ZnMg3S3Se (space group R3m) was studied in r2SCAN+D4, where its volume per atom equals 22.5 Å³ per atom.
Within DFT (PBEsol), ordered Sr0.8Ca0.2S (space group I4/mmm) is found to have a volume per atom of 25.8 Å³ per atom.
Within PET-OMat-S (machine-learned potential), ordered Ba0.5Sr0.5Zn2 (space group Immm) is found to have a volume per atom of 27.5 Å³ per atom.
Within BLYP, ZnCuNiSr (space group R3m) is found to have a volume per atom of 21.1 Å³ per atom.
InPOS3 (space group P1) was studied in B3PW91, where its volume per atom equals 24.1 Å³ per atom.
Within DFT (PBEsol), GaHBr (space group Immm) is found to have a volume per atom of 25.1 Å³ per atom.
Within hybrid DFT (HSE06), Mo3Ti3C4N2 (space group P4mm) is found to have a volume per atom of 9.9 Å³ per atom.
AlCoSi (space group P21/m) was studied in hybrid DFT (HSE06), where its volume per atom equals 13.2 Å³ per atom.
RhAgTl2H6 (space group P-3m1) was studied in DFT (r2SCAN), where its volume per atom equals 14.1 Å³ per atom.
Within DFT (PBEsol), Pb4ZnS2Te3 (space group R3m) is found to have a volume per atom of 36.1 Å³ per atom.
Within HISS, AlRhCa (space group P-62m) is found to have a volume per atom of 18.9 Å³ per atom.
Within PET-OMat-S (machine-learned potential), Sn3Ge3Se2Te4 (space group Cm) is found to have a volume per atom of 29.3 Å³ per atom.
Within PET-OMAD-S (machine-learned potential), TlCaSbBr3Cl3 (space group P1) is found to have a volume per atom of 33.5 Å³ per atom.
Within PET-OMAD-S (machine-learned potential), GaInZn4Y6 (space group C2/m) is found to have a volume per atom of 22.5 Å³ per atom.
Experimentally, Br (Cmce) has a volume of 32.57 Å³/atom (123 K, diffraction). Br (space group R-3m) was studied in DFT (LDA), where its volume per atom equals 30.1 Å³ per atom.
ZnTl2Se4 (space group I-42m) was studied in r2SCAN+rVV10, where its volume per atom equals 27.9 Å³ per atom.
Within SCAN+rVV10, GaInS3 (space group Cmc21) is found to have a volume per atom of 22.2 Å³ per atom.
CsH2I (space group Pmmn) was studied in DFT (PBEsol), where its volume per atom equals 29.7 Å³ per atom.
Rh3BaB2 (space group P6/mmm) ((0001) in-plane biaxial strain of +2%) was studied in SevenNet-0 (machine-learned potential), where its volume per atom equals 14.9 Å³ per atom.
Within optB88-vdW, YLu3O (space group Pm-3m) (at 0.5 GPa) is found to have a volume per atom of 22.1 Å³ per atom.
Within hybrid DFT (HSE06), Os3As2 (space group P-3m1) is found to have a volume per atom of 15.3 Å³ per atom.
Within vdW-DF3-opt1, Cr2MoNbC2 (space group P4mm) is found to have a volume per atom of 11.1 Å³ per atom.
BiPdEr (space group F-43m) was studied in PET-OMat-S (machine-learned potential), where its volume per atom equals 25.0 Å³ per atom.
When NaBr (Fm-3m) is measured, the volume is 26.64 Å³/atom (diffraction). B1 sodium bromide was studied in PET-OMAD-S (machine-learned potential), where its volume per atom equals 26.1 Å³ per atom.
velikite (SnHgCu2S4) was studied in PET-OMat-S (machine-learned potential), where its volume per atom equals 21.9 Å³ per atom.
Within PET-OMAD-S (machine-learned potential), InAuSr (space group P-1) is found to have a volume per atom of 25.9 Å³ per atom.
K6O2S (space group P-31m) was studied in rev-vdW-DF2, where its volume per atom equals 30.7 Å³ per atom.
Ru2W3Ta2 (space group R-3m) was studied in DFT (PBEsol), where its volume per atom equals 15.6 Å³ per atom.
AlInNa2SeS3 (space group P1) was studied in DFT (r2SCAN), where its volume per atom equals 25.3 Å³ per atom.
BaSrSn (space group F-43m) was studied in MS2, where its volume per atom equals 46.0 Å³ per atom.
TaV (space group P4/nmm) was studied in optPBE-vdW, where its volume per atom equals 16.0 Å³ per atom.
Cs2SeI4 (space group I4/mmm) ((001) in-plane biaxial strain of -2.4%) was studied in DFT (PBEsol), where its volume per atom equals 48.0 Å³ per atom.